* AgAu3Br3I (#8): HSE06 formation energy -0.3 eV per atom
* InGa3N2As2 (R3m): optB86b-vdW (remark: doubtful: it includes the strain energy of another functional's geometry) formation energy 0.0 eV per atom
* Mg6CuAg (#139): PET-OMat-S (machine-learned potential) C44 40.81 GPa, Poisson's ratio (Voigt–Reuss–Hill average) 0.280, polycrystalline longitudinal sound velocity 4.702 km s⁻¹, transverse sound velocity v_t of the polycrystalline aggregate 2.599 km s⁻¹, Debye temperature from elastic constants 318.8 K
* Sc3As2 (#166): PBEsol C33 114.9 GPa, C44 22.60 GPa, Poisson's ratio (Voigt–Reuss–Hill average) 0.317, polycrystalline longitudinal sound velocity 4.903 km s⁻¹, transverse sound velocity v_t of the polycrystalline aggregate 2.538 km s⁻¹, Debye temperature from elastic constants 301.9 K
* MgBi2O6 (#12): WC (remark: doubtful: it includes the strain energy of another functional's geometry) formation energy -1.0 eV per atom
* InGa2BSb4 (Pm), +3% biaxial strain in the (001) plane, other dimensions held: r2SCAN (remark: doubtful: the average over energy may be far from the value at the Fermi level itself, and can even change the other way) density of electronic states g(E) within roughly 0.2 eV on either side of the Fermi level 0.052 states/eV per atom
* Al4PAsSb2 (Cm): r2SCAN formation energy -0.4 eV per atom
* Zr3NiO (#63), (001) plane strained biaxially by +2%: MACE-MPA-0 (machine-learned potential) V/N 17 Å^3/atom
* Pb3SSe2 (#12): PET-OMAD-S (machine-learned potential) V/N 28 Å^3/atom
* Mg3Y2Zr (#123): LDA V/N 24 Å^3/atom
* CoIn4 (#68), constrained to the CoSn4 lattice: HSE06 theoretical electronic band gap 0.0 eV
* ZnGeN2 (I-42d), -1% biaxial strain in the (001) plane: PBEsol (remark: without LO-TO splitting) highest phonon wavenumber at q = 0 (without LO–TO splitting) 753 cm^-1 [experiment: unstrained ZnGeN2 (Pna21): highest zone-centre phonon 785.9 cm⁻¹ (single crystal, polarized micro-Raman)]
* La5YAu4Ga2 (I4mm): optB86b-vdW (remark: doubtful: it includes the strain energy of another functional's geometry) formation energy -0.7 eV per atom
* Ti6C (#65), constrained to the Ti6O lattice: HSE06 density of electronic states g(E) within roughly 0.2 eV on either side of the Fermi level 0.535 states/eV per atom
* LaZn4In (#65): SOGGA formation energy -0.3 eV per atom
* Nb6V (#12): MACE-MPA-0 (machine-learned potential) V/N 18 Å^3/atom
* Rh6Al2B (Fm-3m): PBEsol bulk modulus K 240 GPa
* Be4TeO3 (#38): HSE06 median optical transition energy 7.395 eV
* CsMg2GaSe4 (#121): optB86b-vdW+U V/N 28 Å^3/atom
* Y2Ge2O7 (#12), (001) plane strained biaxially by +1%: LDA theoretical E_g^dir 4.156 eV
* GaAl3PNAs2 (Cm): HSE12 theoretical electronic band gap 0.8 eV
* CsKS2 (Imm2): LDA formation energy -1.0 eV per atom
* Cu2CdSiSeTe3 (#8), -2% [100] uniaxial strain: HISS theoretical electronic band gap 1.7 eV
* ordered Ga0.4Al0.6P0.6Sb0.4 (#44): PBEsol orientationally averaged effective hole mass (harmonic average) 0.332 m_e, G_VRH 39.20 GPa, VRH Young's modulus 98.96 GPa, Poisson's ratio (Voigt–Reuss–Hill average) 0.262, Vickers hardness (empirical model) 5.919 GPa